Simulation summary

Task: estimate the r²SCAN result for rock salt scandium monosulfide (No. 225).
Answer: average surface energy of the equilibrium crystal shape 0.59 J m-2, Wulff area fraction of the main facet family 100 %, flatness of the Wulff construction 1, elongation of the crystal's equilibrium form 1, degree of sphericity of the equilibrium crystal habit 0.81 and formation energy at a particle size of 5 nm -2.011 eV per atom

Task: estimate the r²SCAN result for antifluorite Be2B (Fm-3m).
Answer: density 2.01 g/cm^3, signed distance to the hull of all other phases (positive above) 106 meV per atom, E_coh per atom 4.54 eV per atom and electronic density of states at the Fermi level N(E_F) 0.24 per eV per atom
As measured, Be2B (Fm-3m) has a density of 1.89 g/cm³ (cubic).

Q: What does HSE06 defect levels and relaxation energies in a Poisson and trap-rate device model give for threefold-coordinated oxygen vacancy adjacent to Si in 4.8 nm HfO₂ on 3 nm SiO₂?
A: The memory window is 4.77 V, the log₁₀(t_ret/s) is 5.38 and the base-10 logarithm of the erase time t_erase in s is -0.912.

Q: What does PBE give for the (100) facet of fcc rhodium?
A: The surface energy σ is 2.41 J m-2.

Q: What does r²SCAN give for the (001) facet of ZrGa₂Al (No. 119)?
A: The surface energy σ is 1.68 J m-2.

Task: estimate the PBE result for Hf on nitride planes Al·Al·Al·Al·Al·Al·Al·Al·Al·Al·Al on GaN at +0% strain, In in channel plane 3 (remark: planes in order from the GaN).
Answer: sheet carrier concentration 36.8 10¹²/cm², minimum nitride-plane buckling 0.57 Å, 2D electron gas depth 5.71 Å and subband splitting ΔE 0.990 eV

Q: What does r2SCAN+rVV10 give for the (110) surface of MgPdBi (F-43m)?
A: The WF is 4.42 eV.

Task: estimate the r2SCAN+rVV10 result for BiTh2N2 (I4/mmm).
Answer: volume 23.1 Å^3/atom
Experiment gives it a volume of 22.62 Å³/atom (diffraction).

Task: estimate the r2SCAN+rVV10 result for Nb₂O₄BrCl (No. 31).
Answer: magnetic moment per atom 0.00 μ_B/atom

Task: estimate the r2SCAN+D4 result for yttrium oxybromide (No. 129).
Answer: density 4.99 g/cm^3 and signed distance to the hull of all other phases (positive above) -98 meV per atom

Task: estimate the r²SCAN result for Sn₃Sb₂Se₆ (No. 62).
Answer: density 5.65 g/cm^3, signed distance to the hull of all other phases (positive above) 22 meV per atom and E_coh per atom 3.09 eV per atom

Q: What does r2SCAN+rVV10 give for KSiHS (No. 11)?
A: The effective hole mass m_h* along the direction of largest mass is 8.14 m0, the hole density-of-states effective mass is 1.47 m0, the vertical energy spacing from the valence band edge to the next band below is 1.37 eV and the minimum energy spacing between the highest and second-highest valence bands near the band edge is 1.21 eV.

Q: What does vdW-DF-cx give for Li₂PtCl₆ (No. 162)?
A: The formation energy per atom is -1.25 eV per atom.

Q: What does HSE06 give for BaZnO2 (P3121)?
A: The E_g (HSE06) is 3.94 eV.

Q: What does r²SCAN give for DyRe₂SiC (No. 63) (remark: 4f moments left out)?
A: The magnetic moment per atom is 0.00 μ_B/atom.

Task: estimate the r²SCAN result for PdGaCl₅ (No. 52).
Answer: density 3.04 g/cm^3, signed distance to the hull of all other phases (positive above) 49 meV per atom and E_coh per atom 2.89 eV per atom

Q: What does PBEsol give for GaAs: GaAs with 2 N and 1 H added, and 2 As and 1 Ga removed, in charge state −2, structure 67b089?
A: The relative energy (starting structure = 0) is 0.00 eV.

Q: What does r²SCAN give for ThUSi (No. 11)?
A: The formation energy per atom is -0.43 eV per atom.

Task: estimate the r²SCAN result for the (102̄) facet of AcPt₂Si₂ (No. 12).
Answer: surface energy σ 1.15 J m-2

Q: What does HSE06 give for Rb₂In₂HfO₆ (No. 12)?
A: The computed minimum direct band gap is 4.29 eV.

Q: What does PBE give for H in a dilute Ir–Pd alloy (100 ppm Pd) at 490 °C?
A: The migration barrier is 0.453 eV and the binding energy E_b of the trap site is 0.179 eV.

Task: estimate the r2SCAN+rVV10 result for PbCdO3 (R3c).
Answer: volume 13.6 Å^3/atom

Q: What does r²SCAN give for CuAlTe2 (P-4m2)?
A: The volume is 27.4 Å^3/atom.

Q: What does r2SCAN+rVV10 give for CaBiO₂Cl (No. 63)?
A: The volume is 18.2 Å^3/atom.